PET-OMat-S (machine-learned potential) predicts that Mo2CuAl in P4/mmm, no. 123 has a lowest optical phonon at the zone centre (negative if imaginary) of 117.2 cm⁻¹.
PET-MAD-S 1.6 (machine-learned potential) predicts that YSc2InN4 in P2/m, no. 10 has an energy of formation of -1.57 eV per atom.
EDIP (force field) predicts that 2H-SiC in P63mc (+1.5% biaxial strain in the (0001) plane) has a lowest optical phonon at the zone centre (negative if imaginary) of 297.8 cm⁻¹.
PBEsol predicts that BaMnPAs in I4/mmm (+1.6% biaxial strain in the (110) plane, other dimensions held) has a net moment of 0.00 μB per atom.
AM05 gives Na2Cd3Te4 in P-43m an elastic constant C44 of 8.07 GPa.
r2SCAN gives KCaCO3F in P-6m2, no. 187 (under biaxial strain of +2% in the (0001) plane) a calculated band gap of 4.91 eV.
HSE06@PBE predicts that La2YTaO7 in Cmmm, no. 65 has a calculated smallest direct gap of 4.969 eV.
mBJ gives CdHg2Zn2S5 in Imm2, no. 44 (under biaxial strain of +1.5% in the (010) plane) a mean electron mass of 0.23 electron masses.
r2SCAN gives VMoS4 in P-6m2, no. 187 a net moment of 0.16 μB per atom.
HSEsol gives Mn2ZnS3 in Immm, no. 71 (+1.5% axial strain in the [001] direction) (remark: not the ground state) a net moment of 1.67 μB per atom.
MACE-MPA-0 (machine-learned potential) gives YTaO4 in P-4m2 a lowest optical phonon at the zone centre (negative if imaginary) of -146.7 cm⁻¹.
PBE predicts that Li2InPb in Fm-3m, no. 225 has a volume of 21.1 Å³ per atom.
r2SCAN+D3(BJ) gives In3GaTe2S2 in P3m1, no. 156 (under biaxial strain of +1.5% in the (0001) plane) a hole mass (harmonic mean over directions) of 0.295 m_e, an energy relative to the unstrained cell of 3.433 meV/atom and a mean in-plane stress, positive in tension of 1.235 GPa.
AM05 gives InGaNAs in P3m1, no. 156 a volume of 19.2 Å³ per atom.
PBEsol predicts that MnFeNi6 in Cmmm, no. 65 (under biaxial strain of +1.5% in the (001) plane) has a lattice constant a of 7.104 Å, a lattice constant b of 14.21 Å, a lattice constant c of 3.442 Å, a density of 8.849 g/cm³, a mean distance to the nearest neighbour of 2.459 Å and a shortest distance from Mn to its first shell of neighbours of 2.469 Å.
PBE gives InAlB2N4 in Pm, no. 6 (under biaxial strain of +2% in the (010) plane) a calculated band gap of 0.39 eV.
PBE+D3(BJ) gives ordered Ga0.5Al0.5Sb in P-4m2, no. 115 a volume of 28.9 Å³ per atom.
rigid-ion Morse (force field) gives ZnSn2O5 in Cmcm, no. 63 a volume of 12.9 Å³ per atom.
PBEsol gives Mg2BVO6 in R3, no. 146 (-3% axial strain in the [11-20] direction) a calculated smallest direct gap of 3.049 eV.
Measurements on AlCu (η2, C2/m) find a formation enthalpy of -39.9 kJ/mol. PBEsol gives AlCu in P-6m2, no. 187 an energy of formation of -0.13 eV per atom.
SevenNet-0 (machine-learned potential) predicts that Ge2SSe3 in C2 (-1.2% biaxial strain in the (001) plane) has an energy relative to the unstrained cell of 0.714 meV/atom and a mean in-plane stress, positive in tension of -0.342 GPa.
r2SCAN gives GeSiAs2O in Cc, no. 9 a mean electron mass of 0.35 electron masses.
CHGNet 0.3.0 (machine-learned potential) predicts that VNbMo2O10 in P4mm, no. 99 (applied [001]–[100] shear of +1.2%) (remark: doubtful: it relaxed to a cell whose proportions differ from the given one's by over 8%) has an energy relative to the unstrained cell of 0.130 meV/atom and a shear stress of 0.274 GPa.
PBE+U gives Sr2MnGe2O8 in P4bm, no. 100 a largest spin moment on one atom of 2.890 μB.
LDA predicts that LuGaYN3 in Imm2, no. 44 has a calculated smallest direct gap of 1.363 eV.
PBEsol predicts that a 2D sheet of ordered MoS0.5Se1.5 (in-plane ε_xx = ε_yy = -0.75%) has a hole mass (harmonic mean over directions) of 0.676 m_e, an energy relative to the unstrained cell of 1.846 meV/atom and a mean in-plane stress, positive in tension of -1.167 N/m.
As measured, VN (Fm-3m) has a volume of 8.77 Å³/atom (diffraction). r2SCAN gives WC-type VN a volume of 8.5 Å³ per atom.
PBE gives Cr4Ga13Si4 in F-43m, no. 216 a volume of 15.9 Å³ per atom.
PBEsol predicts that MnCoSn2O6 in R3, no. 146 (under biaxial strain of +3% in the (0001) plane) (remark: not the ground state) has a net moment of 0.80 μB per atom.
PET-OMAD-S (machine-learned potential) predicts that PtPdGeSi in Cm, no. 8 has a volume of 15.3 Å³ per atom.
SevenNet-l3i5+D3(BJ) (machine-learned potential) gives In2Ga2Se3Te in P3m1 (+3.6% shear strain between [11-20] and [0001]) an energy relative to the unstrained cell of 0.629 meV/atom and a shear stress of 0.190 GPa.
SevenNet-l3i5 (machine-learned potential) gives ordered Hf0.25Zr0.75Se2 in Pmmm, no. 47 an energy of formation of -1.08 eV per atom.